BLYP gives MgLaCu₂Ge₂ (space group P3̄m1) a calculated band gap of 0.0 eV.

EV93 gives LiO (space group P6̄2m) (3 GPa) a calculated smallest direct gap of 3.208 eV. Experimentally, LiO (P63/mmc) at ambient pressure has an optical gap of 3.0 eV (powder, 295 K, UV/Vis diffuse reflectance).